Formula	Symmetry	System	Method	Remark	Result	experiment
ZnSc4Ga2SnS12	No. 4	-	DFT-r2SCAN	-	K_0 35 GPa	-
KCu3S2	No. 164	-	DFT-r2SCAN	-	shear modulus G 12 GPa; E 30 GPa	-
LiAgMgZn3Al2O8	No. 1	-	DFT-r2SCAN	-	formation energy -2.2 eV per atom	-
PrMnNi4	No. 65	-	DFT-r2SCAN	4f moments left out	magnetic moment per atom 0.8 Bohr magnetons per atom	-
YI	No. 129	-	r2SCAN+rVV10	-	density 5.31 g/cc; atomisation energy per atom 3.96 eV per atom	-
LiBa2IO6	Fm-3m	-	DFT-HSE06	-	calculated min. direct gap 4.21 eV; calculated E_g^SOC 4.21 eV	-
CaF2-type NiSi2	-	(111) surface plane, NM calculation	DFT-r2SCAN	-	work function Φ 4.7 eV	NiSi2 (Fm-3m): work function 5.03 eV
ThZnAsN	No. 129	neutral nitrogen vacancy, at the N-rich extreme	DFT-r2SCAN	-	energy of formation 3.5 eV	-
Ba3Si4Se	No. 62	gap: HSE06, wavelength: 589, thickness: 500	r2SCAN with independent particles and HSE06's gap, at long wavelengths	-	independent-particle refractive index in the long-wavelength limit 2.96; independent-particle birefringence Δn in the long-wavelength limit 0.054	-
Co3Ni2Pt	No. 5	-	DFT-r2SCAN	-	maximum atomic magnetic moment μ_max 2.07 μB; magnetisation μ_0M 1.26 T; spin polarization ratio at the Fermi energy (absolute value) 69 %; E(lowest non-FM order) − E(FM) 34 meV per magnetic atom	-
Au	No. 47	-	r2SCAN+rVV10	-	formation energy 0.1 eV per atom	-
GdTiO3	No. 62	-	DFT-r2SCAN	-	maximum atomic magnetic moment μ_max 6.80 μB; magnetisation μ_0M 1.19 T; E(lowest non-FM order) − E(FM) -35 meV per magnetic atom	saturation moment per atom 1.2 μB (single crystal, magnetometry)
Ba2Sc8In2Ga2O3	No. 139	-	DFT-r2SCAN	-	formation energy -1.5 eV per atom	-
BaAg2SiSe2S2	No. 5	-	DD-r2SCANH with spin-orbit coupling	-	lowest direct band-to-band transition energy minus band gap in DD-r2SCANH 0.22 eV	-
In4SbAsP2	No. 121	-	r2SCAN+rVV10	-	formation energy -0.3 eV per atom	-
NbCu3Po4	P-43m	-	r2SCAN+rVV10	-	shear modulus G 22 GPa; E 54 GPa	-
Sr3LaSc8O16	No. 6	-	DFT-r2SCAN	-	calculated band gap 0.0 eV	-
Cd2TeSe	No. 156	-	r2SCAN+rVV10	-	density 5.70 g/cc; signed distance to the hull of all other phases (positive above) 21 meV atom⁻¹; atomisation energy per atom 2.57 eV per atom	-
Mg9Ge2S8	R3m	-	DFT-r2SCAN	-	calculated band gap 1.0 eV	-
W2C	P-31m	-	DFT-r2SCAN	-	formation energy 0.0 eV per atom	W2C (hexagonal): formation enthalpy -26.4 kJ/mol (298 K)
Ba4Nb12O19	No. 139	-	DFT-r2SCAN	-	formation energy -2.7 eV per atom	-
Cu2Te	No. 164	(0001) surface plane	DFT-r2SCAN	-	surface energy 0.1 J/m2	-
Ge2ON2	No. 36	(110) surface plane	r2SCAN+rVV10	-	ionization energy 6.8 eV	-
Y5Ag2Sb	I4/mcm	(310) surface	r2SCAN+rVV10	-	surface energy 1.2 J/m2	-
TaVB2	Pbcm	-	DFT-r2SCAN	-	mean atomic volume 10 Å3/atom	-
CsLiI2	No. 36	-	r2SCAN+rVV10	-	mean atomic volume 39 Å3/atom	-
Li2HgSiO4	No. 7	-	DFT-r2SCAN	-	density 5.57 g/cc; signed distance to the hull of all other phases (positive above) 36 meV atom⁻¹; atomisation energy per atom 4.57 eV per atom	-
CsBeSiH5	No. 12	-	DFT-r2SCAN	-	mean atomic volume 18 Å3/atom	-
CaLuSi2	No. 11	(210) surface plane	DFT-r2SCAN	-	surface energy 0.9 J/m2	-
MnAg3Au2	No. 12	-	DFT-r2SCAN	-	formation energy -0.1 eV per atom	-
MnIr4	I4/m	-	DFT-r2SCAN	-	shear modulus G 180 GPa; E 449 GPa	-
La2Pt5Bi3	No. 72	-	DFT-r2SCAN	-	density 13.08 g/cc; signed distance to the hull of all other phases (positive above) 154 meV atom⁻¹; atomisation energy per atom 5.00 eV per atom; DOS(E_F) 0.47 per eV per atom	-